First-principles data

EuMnSbF (space group Pmmn), at 1.5 GPa
functional: PBEsol
mean atomic volume: 19.0 Å³/atom
experiment: EuMnSbF (P4/nmm) at ambient pressure: volume 21.93 Å³/atom (293 K, diffraction)

Sr₅MgSeS₅ (space group #8)
functional: r²SCAN
remark: doubtful
electron band mass: 0.44 m₀

BaSrCuO₂Se (space group #139), +0.5% biaxial strain in the (001) plane
functional: MS0
theoretical VBM–CBM gap: 0.00 eV

Ag₂CuSbTe₄ (space group #121), +2% uniaxial strain along [100], other dimensions held
functional: r2SCAN+rVV10
average DOS within approximately ±0.2 eV of the Fermi level: 0.363 states/eV per atom
elastic strain energy: 2.241 meV per atom
uniaxial stress σ (positive in tension): 1.154 GPa

MgHg₂Cl₆ (space group #12)
functional: r2SCAN+D3(BJ)
lowest q = 0 optical phonon frequency ν_opt (minus sign if imaginary): 20.57 cm⁻¹

Heusler TiCu₂Al, +1% biaxial strain in the (110) plane
functional: PET-OMAD-S (machine-learned potential)
remark: without LO-TO splitting
highest phonon wavenumber at q = 0 (without LO–TO splitting): 285 cm⁻¹

TaPtCu (space group P-6m2)
functional: r2SCAN+rVV10
in-plane ρλ product: 10.73 10⁻¹⁶ Ω m²
ρλ product along [001]: 6.209 10⁻¹⁶ Ω m²

Ba₂GaSbO₆ (space group #225)
functional: HISS+SOC
remark: without LO-TO splitting
highest phonon wavenumber at q = 0 (without LO–TO splitting): 779 cm⁻¹

Ti₄NbWAl₆ (space group #12)
functional: r²SCAN
lowest q = 0 optical phonon frequency ν_opt (minus sign if imaginary): 65.43 cm⁻¹

beta-BeO, +4.5% biaxial strain in the (110) plane, other dimensions held
functional: HSE06
theoretical lowest direct band-gap energy E_dir: 8.172 eV
experiment: unstrained BeO (wurtzite, P63mc): band gap 10.63 eV (77 K, direct)

La₂MgZnN (space group #123), at 1.5 GPa
functional: PBEsol
lattice constant a: 5.066 Å
unit-cell parameter c: 4.184 Å
mass density: 5.901 g/cm^3
nearest-neighbor distance averaged over all atoms: 2.507 Å
d_min(Mg–first shell): 2.092 Å
first-shell Mg bond distance (max.): 2.092 Å

Fe₄HfSi₃ (space group #123), -1% biaxial strain in the (001) plane
functional: HSE06
remark: doubtful
theoretical VBM–CBM gap: 0.51 eV

SrAl2C2 (space group P-3m1), +2.4% biaxial strain in the (0001) plane, other dimensions held
functional: LDA (VWN)+SOC
theoretical lowest direct band-gap energy E_dir: 1.369 eV

MnAu₂Ga (space group #225)
functional: WC
net spin moment: 0.99 μB per atom

TiWSe₂Te₂ (space group #187), on the lattice of NbWSe2Te2
functional: vdW-DF-cx
theoretical VBM–CBM gap: 0.00 eV

NbRu₂Al (space group #225), +0.5% uniaxial strain along [111]
functional: SevenNet-0 (machine-learned potential)
remark: without LO-TO splitting
highest phonon wavenumber at q = 0 (without LO–TO splitting): 262 cm⁻¹

FeNi₇ (space group #225)
functional: PBEsol
mean atomic volume: 10.5 Å³/atom

YHBrI (space group #186), -2% uniaxial strain along [0001]
functional: rVV10
remark: without LO-TO splitting
highest phonon wavenumber at q = 0 (without LO–TO splitting): 972 cm⁻¹

MgVRh₂ (space group #123)
functional: PBEsol
lowest q = 0 optical phonon frequency ν_opt (minus sign if imaginary): 109.1 cm⁻¹

Ba2AlNbO6 (space group P4/mmm)
functional: HSE06
theoretical VBM–CBM gap: 1.78 eV

InAl₆Sb₃As₄ (space group #12)
functional: r²SCAN
mean atomic volume: 21.1 Å³/atom

Mg₂Rh₃In (space group #65)
functional: BEEF-vdW
average DOS within approximately ±0.2 eV of the Fermi level: 0.436 states/eV per atom

SrMg₄S₅ (space group #12)
functional: PBEsol
electron band mass: 0.49 m₀

ZrTiPd₂Cu₂In₂ (space group #115)
functional: PBEsol
heat of formation: -0.45 eV atom⁻¹